First-principles data

B2 osmium monosilicide by MS2 -> mean atomic volume 12.6 Å3/atom; vs experiment: OsSi (P213): volume 13.22 Å³/atom (diffraction)
Ba₃SrS₄ in Pm3̄m by PET-OMAD-S (machine-learned potential) -> mean atomic volume 30.7 Å3/atom
NaLiS in Imm2 by PBEsol -> mean atomic volume 19.4 Å3/atom
Ti in Fm-3m, +1.6% biaxial strain in the (111) plane by PBEsol -> mean atomic volume 17.0 Å3/atom; vs experiment: unstrained Ti (P63/mmc): volume 17.66 Å³/atom (diffraction)
α-lithia by PET-MAD-S 1.6+D3(BJ) (machine-learned potential) -> mean atomic volume 7.7 Å3/atom; vs experiment: volume 8.19 Å³/atom (diffraction)
CsCl-type AgCd by PET-OMAD-S (machine-learned potential) -> mean atomic volume 18.1 Å3/atom; vs experiment: volume 18.46 Å³/atom (diffraction)
yttrium hypocarbide (Y₂C) in R3̄m, at 1.5 GPa by PBEsol -> mean atomic volume 21.8 Å3/atom; vs experiment: Y2C (R-3m) at ambient pressure: volume 22.71 Å³/atom (diffraction)
aurous sulfide (Au₂S) in Pn3̄m, at 4 GPa by r2SCAN -> mean atomic volume 23.4 Å3/atom; vs experiment: Au2S (Pn-3m) at ambient pressure: volume 21.09 Å³/atom (diffraction)
rock-salt cadmium(II) selenide by revTPSS -> mean atomic volume 22.9 Å3/atom; vs experiment: CdSe (P63mc): volume 28.05 Å³/atom (diffraction)
alpha-quartz GeO2 in P3221 by rigid-ion Morse (force field) -> mean atomic volume 16.6 Å3/atom; vs experiment: volume 13.53 Å³/atom (diffraction)
BaCaS₂ in P4/mmm by PET-OMAD-S (machine-learned potential) -> mean atomic volume 27.8 Å3/atom
TaScS₂ in P6̄m2 by PBEsol -> mean atomic volume 19.3 Å3/atom
ScAu4 in I4/m by LDA -> mean atomic volume 16.9 Å3/atom
YScAl₂N₄ in R3̄m by PBE -> mean atomic volume 10.8 Å3/atom
CdZnS2 in P-4m2, +2.4% biaxial strain in the (001) plane by Stillinger-Weber (force field) -> mean atomic volume 22.7 Å3/atom
graphite (carbon) in P6₃/mmc, -0.5% biaxial strain in the (0001) plane by LDA -> mean atomic volume 8.2 Å3/atom; vs experiment: unstrained C (P63/mmc): volume 8.82 Å³/atom (diffraction)
AlB2-type zirconium boride by PBE -> mean atomic volume 10.3 Å3/atom; vs experiment: volume 10.18 Å³/atom (diffraction)
InAlN₂ in P3m1 by PBE -> mean atomic volume 13.2 Å3/atom
anti-rutile dititanium nitride by r2SCAN -> mean atomic volume 12.3 Å3/atom; vs experiment: volume 12.37 Å³/atom (diffraction)
rock-salt tantalum monocarbide in Fm3̄m by PBE -> mean atomic volume 11.0 Å3/atom; vs experiment: volume 11.04 Å³/atom (diffraction)
AlN in F-43m by PBE -> mean atomic volume 10.7 Å3/atom; vs experiment: AlN (P63mc): volume 10.43 Å³/atom (diffraction)
sodium indate (NaInO₂) in P6₃/mmc by SCAN -> mean atomic volume 15.2 Å3/atom
hexagonal diamond elemental silicon by PBEsol -> mean atomic volume 20.0 Å3/atom; vs experiment: Si (Fd-3m): volume 20.02 Å³/atom (300 K, diffraction)
lanthanum oxyselenide (La₂O₂Se) in P3̄m1, +2.25% uniaxial strain along [0001] by PBEsol -> mean atomic volume 20.3 Å3/atom; vs experiment: unstrained La2O2Se (P-3m1): volume 20.44 Å³/atom (diffraction)